Within HSE06 hybrid DFT, Nb4KrF22 (P1) is found to have a calculated band gap of 5.49 eV.
orthorhombic CaLaAl2O5F (#51) was studied in HSE06 hybrid DFT, where its calculated band gap equals 5.67 eV.
Within HSE06 hybrid DFT, hexagonal Mg4Ge2Te3 (#194) is found to have a calculated band gap of 0.00 eV.
Within DFT (PBEsol), cubic Ti2Co (#227) is found to have a calculated band gap of 0.00 eV. As measured, it has a band gap of 0 eV (a metal, no gap).
orthorhombic Cs3Li2CuSeS2 (#51) was studied in rev-vdW-DF2, where its calculated band gap equals 1.85 eV.
Within r2SCAN meta-GGA, tetragonal Ni7PdAl2 (#83) is found to have a calculated band gap of 0.00 eV.
cubic PbMg2O4 (#227) was studied in HSE06 hybrid DFT, where its calculated band gap equals 2.12 eV.
Si5O4N4 (Pmc21) was studied in HSE06 hybrid DFT, where its calculated band gap equals 6.53 eV.
alpha-CsCl was studied in evGW0, where its calculated band gap equals 8.74 eV. When it is measured, the band gap is 8.3 eV.
triclinic La7Cu16SnO32 (#1) was studied in HSE06 hybrid DFT, where its calculated band gap equals 1.59 eV.
trigonal Mg9HgAl4Se16 (#164) was studied in HSE06 hybrid DFT, where its calculated band gap equals 1.01 eV.
Within r2SCAN meta-GGA, LiAlO2 (P41212) is found to have a calculated band gap of 5.50 eV.
Within r2SCAN meta-GGA, orthorhombic Y2Se3 (#71) is found to have a calculated band gap of 1.72 eV.
Within HSE06 hybrid DFT, orthorhombic KGaTi2O6 (#63) is found to have a calculated band gap of 4.86 eV.
tetragonal Li2Cd29Sn2Te32 (#115) was studied in r2SCAN meta-GGA, where its calculated band gap equals 0.77 eV.
Within HSE06 hybrid DFT, orthorhombic RuCd7As16 (#23) is found to have a calculated band gap of 0.90 eV.